{"compound": "zinc indium tin oxide (ZnIn2SnO6)", "space_group": "P-6m2", "method": "HSE06 hybrid DFT", "calculated band gap [eV]": 0.20}
{"compound": "Ru3Co2Al5 intermetallic", "space_group": "P2/m", "system": "under uniaxial strain of +0.5% in the [100] direction", "method": "DFT (PBE)", "density of states within about 0.2 eV of the Fermi level [states/eV per atom]": 0.635, "energy relative to the unstrained cell [meV/atom]": 0.225, "uniaxial stress, positive in tension [GPa]": 1.288}
{"compound": "LuTaO4", "space_group": "P-4m2", "method": "SevenNet-0 (machine-learned potential)", "volume [Å³ per atom]": 11.2, "expt.": "LuTaO4 (P2/c): volume = 11.92 Å³/atom (diffraction)"}
{"compound": "Sn2Si4C5Ge", "space_group": "P3m1", "system": "(0001)-plane biaxial strain: -3%", "method": "rev-vdW-DF2", "lattice constant a [Å]": 3.072, "lattice constant c [Å]": 19.41, "density [g/cm³]": 5.050, "mean distance to the nearest neighbour [Å]": 1.979, "shortest distance from Si to its first shell of neighbours [Å]": 1.866, "longest distance from Si to its first shell of neighbours [Å]": 1.892}
{"compound": "indium gallium aluminum nitride (InGaAl2N4)", "space_group": "Cm", "system": "[010] axis strained by +2.4%, remaining dimensions unchanged", "method": "DFT (PBEsol)", "lowest optical phonon at the zone centre (negative if imaginary) [cm⁻¹]": 120.3, "mean electronic relative permittivity": 5.710, "long-wavelength refractive index (mean over directions)": 2.390}
{"compound": "α-tantalum hemicarbide", "space_group": "P-3m1", "system": "(0001)-plane biaxial strain: +1%", "method": "PET-OMat-S (machine-learned potential)", "volume [Å³ per atom]": 14.1, "expt.": "unstrained Ta2C (P-3m1): volume = 13.77 Å³/atom (293 K, diffraction)"}
{"compound": "ScBSe3", "space_group": "I-4m2", "method": "PET-MAD-S 1.6 (machine-learned potential)", "lowest optical phonon at the zone centre (negative if imaginary) [cm⁻¹]": 42.27}
{"compound": "L10 PdZn", "space_group": "P4/mmm", "system": "+1% uniaxial strain along [100]", "method": "MACE-MPA-0 (machine-learned potential)", "remark": "without LO-TO splitting", "top optical phonon [cm⁻¹]": 174}
{"compound": "K2CoAs2O7", "space_group": "P-421m", "method": "PBE+U", "net moment [μB per atom]": 0.00}
{"compound": "platinum nickel silicide (PtNi3Si4)", "space_group": "Pm", "system": "(010)-plane biaxial strain: +1.2%", "method": "GFN1-xTB (tight binding)", "remark": "doubtful: it relaxed to a cell whose proportions differ from the given one's by over 8%", "volume [Å³ per atom]": 14.6}
{"compound": "lead bromide", "space_group": "Cmce", "system": "+1% (001) biaxial strain, out-of-plane dimension fixed", "method": "HSE06 hybrid DFT", "calculated smallest direct gap [eV]": 3.349, "expt.": "unstrained PbBr2 (Pnma): band gap = 4.23 eV (from exciton spectrum)"}
{"compound": "Sr2GaTaO6", "space_group": "Fm-3m", "method": "DFT (PBEsol)", "density [g/cm³]": 7.120, "mean distance to the nearest neighbour [Å]": 2.130, "lattice constant a [Å]": 7.867, "mean distance from the Ga site to its 6 nearest neighbours [Å]": 1.967}